{"formula": "PdCuIn", "sg": "P3m1, No. 156", "xc": "DFT (PBEsol)", "remark": "doubtful: it includes the strain energy of another functional's geometry", "formation energy per atom [eV/atom]": -0.28}
{"formula": "Mn5Fe5B4Si2", "sg": "Cm, No. 8", "xc": "PET-OMat-S (machine-learned potential)", "mean atomic volume [A^3/atom]": 9.9}
{"formula": "BiGaO3", "sg": "I4/mcm, No. 140", "xc": "DFT (r2SCAN)", "computed minimum direct band gap [eV]": 2.002}
{"formula": "InGa5P2As4", "sg": "Pm, No. 6", "xc": "rSCAN", "computed minimum direct band gap [eV]": 1.012}
{"formula": "ordered Zr0.5Ti0.5Se2", "sg": "I-4m2, No. 119", "case": "-1.5% uniaxial deformation along [100]", "xc": "DFT (PBEsol)", "near-Fermi-level density of states (DOS, window half-width ≈ 0.2 eV) [states/eV per atom]": 0.270, "E_strain [meV atom⁻¹]": 3.123, "uniaxial tensile stress (negative in compression) [GPa]": -2.804}
{"formula": "TbAg2Ga", "sg": "Fm-3m, No. 225", "xc": "DFT (PBEsol)", "unit-cell edge length a [Å]": 6.740, "calculated density [g cm⁻³]": 9.641, "nearest-neighbor distance averaged over all atoms [Å]": 2.918}
{"formula": "ordered Sc0.6In0.2Ga0.2N", "sg": "I4mm, No. 107", "case": "-0.5% uniaxial deformation along [001]", "xc": "DFT (PBEsol)", "mean transverse normal strain [%]": 0.155}
{"formula": "magnesium tungstate (MgWO4)", "sg": "Cmcm, No. 63", "xc": "DFT (PBEsol)", "shear sound speed (polycrystalline) [km s⁻¹]": 2.691, "Debye temperature ΘD from the average sound velocity [K]": 374.9}
{"formula": "CoCu2Pd3In6", "sg": "P2/m, No. 10", "xc": "PET-OMat-S (machine-learned potential)", "lowest zone-center optical phonon frequency (negative if imaginary) [1/cm]": 38.77}
{"formula": "ordered Hf1.5Ti0.5NbN3", "sg": "P-3m1, No. 164", "xc": "WC", "formation energy per atom [eV/atom]": -1.93}
{"formula": "Ca2ScNbO6", "sg": "P4/mmm, No. 123", "xc": "DFT (PBE)", "remark": "doubtful", "electron effective mass [m₀]": 0.44}
{"formula": "PbLa2Cu2O6", "sg": "I4/mmm, No. 139", "xc": "DFT (PBEsol)", "near-Fermi-level density of states (DOS, window half-width ≈ 0.4 eV) [states/eV per atom]": 0.172}
{"formula": "LaIn3", "sg": "Pm-3m, No. 221", "xc": "DFT (r2SCAN)", "remark": "doubtful", "near-Fermi-level density of states (DOS, window half-width ≈ 0.2 eV) [states/eV per atom]": 0.548, "mean Fermi speed [10⁵ m/s]": 4.800}
{"formula": "inverse perovskite Ti3AlN", "xc": "MACE-MPA-0 (machine-learned potential)", "mean atomic volume [A^3/atom]": 14.1}
{"formula": "ZrSn3S4Se4", "sg": "P3m1, No. 156", "xc": "PET-MAD-S 1.6+D3(BJ) (machine-learned potential)", "bulk modulus B0 [GPa]": 38}
{"formula": "ordered Mg0.5Zn0.5O", "sg": "P3m1, No. 156", "xc": "WC", "computed minimum direct band gap [eV]": 1.637, "experimental value": "Mg0.5Zn0.5O (alloy, P63mc): band gap = 4.5 eV (film)"}
{"formula": "W3Re", "sg": "Immm", "case": "+1.5% uniaxial strain along [001]", "xc": "DFT (PBEsol)", "unit-cell edge length a [Å]": 3.124, "b-axis length [Å]": 4.419, "c [Å]": 9.009, "calculated density [g cm⁻³]": 19.70, "nearest-neighbor distance averaged over all atoms [Å]": 2.706, "minimum distance from Re to its nearest neighbors [Å]": 2.706}
{"formula": "ordered Sn0.25Ge0.25Si0.5O2", "sg": "Immm, No. 71", "xc": "DFT (PBEsol)", "unit-cell edge length a [Å]": 5.760, "b-axis length [Å]": 6.167, "c [Å]": 6.312, "calculated density [g cm⁻³]": 5.563, "nearest-neighbor distance averaged over all atoms [Å]": 1.831}
{"formula": "Mg2CrPO6", "sg": "Cmcm, No. 63", "xc": "PBE+U", "formation energy per atom [eV/atom]": -2.70}
{"formula": "Hf2W5N7", "sg": "C2/m, No. 12", "xc": "DFT (r2SCAN)", "formation energy per atom [eV/atom]": -0.51}
{"formula": "Na6NP", "sg": "P-6m2, No. 187", "xc": "PET-MAD-S 1.6 (machine-learned potential)", "formation energy per atom [eV/atom]": -0.08}
{"formula": "PdNi", "sg": "Imma, No. 74", "xc": "DFT (PBE)", "near-Fermi-level density of states (DOS, window half-width ≈ 0.4 eV) [states/eV per atom]": 1.453, "DOS spin polarization near EF [%]": -63.47, "maximum atom-resolved spin moment [μ_B]": 0.838}
{"formula": "VFe", "sg": "Pm-3m, No. 221", "xc": "vdW-DF-cx", "bulk modulus B0 [GPa]": 247, "experimental value": "bulk modulus = 176 GPa (ultrasonic pulse-echo)"}
{"formula": "ordered Ge0.2Si0.8C", "sg": "I-4m2, No. 119", "xc": "DFT (PBEsol)", "Debye temperature ΘD from the average sound velocity [K]": 1018}